CsVCl3 (P63/mmc): calculated and measured properties

Lattice constant a: lab: 7.23 Å (hexagonal, CsNiCl3 type) | calculated: GGA-PBEsol 7.172 Å
Volume: lab: 26.79 Å³/atom (diffraction) | calculated: r²SCAN 27.69 Å³/atom; r2SCAN+rVV10 26.46 Å³/atom; GGA-PBEsol 25.66 Å³/atom; MACE-MPA-0 (machine-learned potential) 28.05 Å³/atom; r2SCAN+U+rVV10 26.8 Å³/atom; r2SCAN+U 28.04 Å³/atom; PET-OMat-S (machine-learned potential) 29.79 Å³/atom
Lattice constant c: lab: 6.03 Å (hexagonal, CsNiCl3 type); 5.989 Å (diffraction) | calculated: GGA-PBEsol 5.762 Å